Calculated properties

Compound  Symmetry  Method  Result  experiment
melilite-type Eu2MgSi2O7  -  r2SCAN meta-GGA  V/N 13.7 A^3/atom  volume = 13.84 Å³/atom (293 K, diffraction)
Th2Re2Si2C  C2/m  r2SCAN meta-GGA  width of the energy window where the principal components of Re ε differ in sign 0.00 eV; chroma C* 1; lightness index L* 75; red–green coordinate a* -1; CIE 1976 colour parameter b* 0.00; smallest eigenvalue of the plasma frequency tensor 1.51 eV  -
monoclinic tantalum oxydichloride (TaOCl2)  C2/m, monoclinic  r2SCAN+D4  total magnetic moment per atom 0.00 Bohr magnetons per atom  -
TcIrB4  Pmm2  DFT (PBEsol)  ω_log 25.0 meV; London penetration depth λL in the clean limit 70 nm; clean-limit coherence length 53 nm; relative spread of the superconducting gap Δk across the Fermi surface 55 %; λ × mean-squared phonon energy 1325 meV²  -